* Fe12GaN4 (Im-3, cubic): r2SCAN formation energy -0.02 eV per atom
* Ca2Mn(PO4)2·2H2O (P-1): r²SCAN+U+rVV10 net magnetic moment 0.00 μB per atom
* WMoC2 (P-6m2): PBE bulk modulus 367 GPa [observed: Mo0.5W0.5C (alloy, P-6m2): bulk modulus = 399.9 GPa (in situ high-pressure XRD)]
* monoclinic LiBO2: r²SCAN+rVV10 shear modulus 42 GPa, Young's modulus 105 GPa
* CeNiAl (P-62m, hexagonal): PBE net magnetic moment 0.00 μB per atom
* BeAuF5 (C2/c, monoclinic): r²SCAN+rVV10 shear modulus 26 GPa, Young's modulus 67 GPa
* VO (Amm2, orthorhombic): r²SCAN+U computed least direct gap 2.43 eV
* Mg2Al2SbSe5 (P-3m1, trigonal): r²SCAN+rVV10 volume 24.5 Å³ per atom